Calculated properties

t-zirconium oxide
functional: GW (G0W0@PBE)
calculated E$_{gap}$: 5.56 eV
observed: band gap = 5.8 eV (tetragonal)

titania (TiO$_2$) (P3$_2$21), (0001) in-plane biaxial strain of +1.6%
functional: PBE
calculated E$_{gap}$: 3.31 eV
observed: unstrained TiO2 (phase not stated): band gap = 3.03 eV (0 K, direct)

MgI2, sheet
functional: HSE06@PBE
calculated E$_{gap}$: 4.63 eV

Mo$_3$Ti$_3$C$_4$Si$_2$ (P3m1), (0001) in-plane biaxial strain of +0.8%
functional: PW91
calculated E$_{gap}$: 0.00 eV

Ti$_3$HfO$_8$ (Cmmm)
functional: PBE
calculated E$_{gap}$: 2.02 eV

inverse spinel magnesium gallate (Imma), -2.4% uniaxial deformation along [010]
functional: r2SCAN
calculated E$_{gap}$: 3.54 eV

zinc-blende aluminium phosphide (F$\bar{4}$3m)
functional: PBE0@PBE
calculated E$_{gap}$: 2.99 eV
observed: band gap = 2.45 eV (300 K, indirect)

GeSi$_3$O$_8$ (Immm), (001) in-plane biaxial strain of -0.75%
functional: HSE06@PBE
calculated E$_{gap}$: 6.03 eV

GaAsP2Se6 (R3)
functional: GW (G0W0@PBE)
calculated E$_{gap}$: 1.08 eV

Cd$_7$S$_6$Se (R3m)
functional: PBE
calculated E$_{gap}$: 0.67 eV

FeCoPtNi (Pmmm), -1.5% uniaxial strain along [010]
functional: PBEsol
calculated E$_{gap}$: 0.00 eV

GaN (P63/mmc)
functional: GW (G0W0@PBE)
calculated E$_{gap}$: 2.37 eV
observed: GaN (wurtzite, P63mc): band gap = 3.39 eV (298 K)

GeBi$_2$Te$_4$, isolated sheet, uniaxial strain of +1% parallel to the shortest primitive vector
functional: WC
calculated E$_{gap}$: 0.22 eV

Ag5Pb2O6 (P-31m)
functional: PBEsol
calculated E$_{gap}$: 0.00 eV
observed: band gap = 0 eV (a metal, no gap)

HfTiO4 (P21), -0.75% biaxial strain in the (001) plane
functional: PBEsol
calculated E$_{gap}$: 2.53 eV
observed: HfTiO4 (orthorhombic, Pbcn): optical gap = 3.42 eV (film, annealed, indirect allowed transition, XPS Hf:Ti 0.38:0.62, optical absorption)

GaBi$_2$SbTe$_6$, isolated sheet
functional: HSE06
calculated E$_{gap}$: 0.78 eV